DFT results

Crystal	Symmetry	System	experimental value	Theory	Remark	Result
HfTiN2	R-3m	dilute Cu solute	-	DFT (r2SCAN)	-	solution energy of Cu 1.51 eV; enthalpy of solution of Cu at saturation 1.51 eV; misfit volume of Cu -2.8 Å^3; heat of solution at saturation minus that from the element 0.00 eV
tetragonal Fe2BeSi (102)	I4/mmm, no. 139	-	-	DFT (r2SCAN)	-	specific surface energy 2.34 J/m^2
rhombohedral Zr2NiAl3	R-3m, no. 166	-	-	DFT (r2SCAN)	-	γ (most stable face and termination) 1.64 J/m^2; work function of the most stable termination of the lowest-energy surface 4.37 eV
orthorhombic ZrFeSi	Pnma, no. 62	-	-	DFT (r2SCAN)	-	net spin moment 0.67 Bohr magnetons per atom
ε-Hf3N2	-	-	-	DFT (PBEsol)	-	net spin moment 0.00 Bohr magnetons per atom
orthorhombic ordered W0.5Mo0.5	Cmmm, no. 65	-	-	DFT (r2SCAN)	-	ΔE_f 0.00 eV per atom
rhombohedral ordered UGa0.5Al1.5 (10-17)	R-3m, no. 166	-	-	DFT (r2SCAN)	-	specific surface energy 1.35 J/m^2
cubic Pd7Te	Fm-3m, no. 225	-	-	DFT (PBEsol)	-	G-modulus 36 GPa; E-modulus 102 GPa
SbAs	R3m	-	SbAs (R-3m): volume 25.35 Å³/atom (diffraction)	DFT (LDA)	-	atomic volume 24.5 Å3/atom
Mg2WPd9	P4/mmm	-	-	DFT (r2SCAN)	-	bulk modulus 163 GPa
trigonal Ti6CN (11-22)	P-31c, no. 163	-	-	DFT (PBEsol)	-	specific surface energy 2.34 J/m^2
triclinic FeHf14ZrO32	P1, no. 1	-	-	r2SCAN0	the magnetic order is undecided	maximum local magnetic moment 3.56 μB; saturation magnetization 0.09 T